DFT results

Formula; Space group; System; Method; Remark; Volume per atom [Å³ per atom]; experimental value
Zr₂Co₂Sn; P4/mbm; uniaxial [001] strain of +3%; MACE-MPA-0 (machine-learned potential); -; 17; -
HfTiAl; P6₃/mmc; -; TPSS; -; 18; -
La₃Ni₂C₆; I4/mmm; -; DFT-HSE06; -; 15; -
CaZnO2; Pmmn; -; DFT-PBEsol; -; 12; -
BaAg2AlSe4; I-42m; -; HISS; -; 26; -
VSnS3Se; Ima2; +1% biaxial strain in the (001) plane; DFT-PBEsol; -; 22; -
ScInAl₂N₄; P4/mmm; -; PET-MAD-S 1.6 (machine-learned potential); -; 10; -
PdHgIn₄; P4/mmm; -; vdW-DF3-opt2; -; 25; -
YCl3; Pmmn; -; r2SCAN+D3(BJ); -; 27; YCl3 (C2/m): volume 31.05 Å³/atom (diffraction)
Ta₂W₃; I4/mmm; -; DFT-PBEsol; -; 16; -
Y₄GaInN₆; C2/m; -; DFT-r2SCAN; -; 14; -
Ga3BiTe2; I4/mmm; -; DFT-PBEsol; -; 25; -
elemental chlorine (Cl); Cmce; at 3 gigapascals; HSE06+D3; -; 24; Cl (Cmce) at ambient pressure: volume 28.35 Å³/atom (100 K, diffraction)
FeSi-type RuGe; -; uniaxial [001] strain of +1.5%; DFT (LDA); -; 14; -
CuGePSe; R3m; -0.75% biaxial strain in the (10-10) plane; DFT-r2SCAN; -; 20; -
C₁₄H₁₈Br₂At₂N₂; P-1; uniaxial [100] strain of -0.75%; PET-MAD-S 1.6 (machine-learned potential); -; 14; -
Hf₂IrSi₂; C2/m; at 8 gigapascals; DFT-r2SCAN; -; 16; -
C24H56BiI9N4; P-1; -; DFT-PBEsol; -; 13; volume 12.49 Å³/atom (290 K, diffraction)
CdZnSe2; P3m1; -3.6% biaxial strain in the (0001) plane; Stillinger-Weber (force field); -; 24; -
InGaAlN3; I4mm; -; DFT-r2SCAN; -; 11; -
perovskite rubidium calcium hydride; -; +2.4% (001) biaxial strain; DFT-r2SCAN; -; 19; unstrained RbCaH3 (Pm-3m): volume 18.80 Å³/atom (diffraction)
Rb₂SnSe₂O₈; R-3m; -; OFR2; -; 16; -
Al₄NP₂Sb; P1; -; DFT-r2SCAN; -; 20; -
SrCu₂O₂; I4₁/amd; +1% (110) biaxial strain; DFT-PBEsol; -; 14; -
Hf₃Ta₂Co₂; C2/m; at 4 gigapascals; MACE-MPA-0 (machine-learned potential); -; 17; -
metallic silver (Ag); -; -0.75% (111) biaxial strain; PBEsol+D3(BJ); doubtful: the k-mesh, or the interpolation on it, may be too coarse; 16; unstrained Ag (Fm-3m): volume 16.87 Å³/atom (diffraction)
Ta3In2Se6; R32; -; DFT-HSE06; doubtful: this method may have relaxed the cell to another structure than the given one; 24; -
RhPt₃; Pm-3m; -1.2% (001) biaxial strain; DFT-r2SCAN; -; 15; -
MnPt₃O₆; Cmmm; -; DFT-PBEsol; not the ground state; 11; -
Y₄SeTe₂; R-3m; -; DFT-PBEsol; -; 28; -
Sr₂FePtO₆; R-3; -; DFT-r2SCAN; -; 12; -
Ba₈Te₃SeH₈; C2/m; -; PET-OMat-S (machine-learned potential); -; 27; -